DFT results

| compound | symmetry | case | theory | remark | result | expt. |
|---|---|---|---|---|---|---|
| Ga3AlPAs3 | Pmm2 | -1.5% biaxial strain in the (001) plane | PET-OMAD-S (machine-learned potential) | - | E(ε) − E(0) 3.292 meV/atom; half-trace of the in-plane stress tensor (compression negative) -1.616 GPa | - |
| ZrIn2Ga intermetallic | I4/mmm, No. 139 | at 1.5 GPa | PET-MAD-S 1.6 (machine-learned potential) | - | V/N 20.1 Å³/atom | - |
| SrCO3 | R3m | - | DFT (r2SCAN) | - | static εr 7.8 | SrCO3 (Pnma): static permittivity = 8.85 |
| TiRu2 intermetallic | Fd-3m, No. 227 | - | HISS+SOC | - | incompressibility 263 GPa | - |
| nickel metasilicate | R-3, No. 148 | - | PBEsol+U+SOC | - | net magnetization 0.40 Bohr magnetons per atom | - |
| SrPt2ZnAl intermetallic | I-4m2, No. 119 | - | DFT (PBEsol) | without LO-TO splitting | maximum zone-center phonon frequency (no LO-TO splitting) 280 cm^-1 | - |
| holmium cobalt boride HoCo3B2 | P6/mmm, No. 191 | - | LDA+U | doubtful | net magnetization 0.67 Bohr magnetons per atom | saturation moment per atom = 1.627 μB (magnetization at 4.2 K up to 7 T) |
| potassium sodium iridium hydride K2NaIrH6 | Fm-3m, No. 225 | +1.6% biaxial strain in the (110) plane, other dimensions held | hybrid DFT (HSE06) | - | computed bandgap 3.79 eV | - |
| Sr3ZnMg3Si2 | P-62m | - | DFT (r2SCAN) | - | computed bandgap 0.00 eV | - |
| ZrSSe | Pnma, No. 62 | - | hybrid DFT (HSE06) | - | computed bandgap 1.53 eV | ZrSSe (P-3m1): band gap = 1.46 eV (single crystal, n-type, approximate) |
| Ca2AlNbO6 | I4/m | on the lattice of Sr2AlNbO6 | DD-r²SCANH+SOC | - | computed bandgap 5.69 eV | - |
| NbRhGe | F-43m | - | DFT (PBEsol) | - | stiffness matrix element C44 92.65 GPa; ν_VRH 0.327; aggregate compressional wave velocity VP 5.825 km s⁻¹; speed of sound (shear waves, polycrystal) 2.951 km s⁻¹; θD^el 381.9 K | - |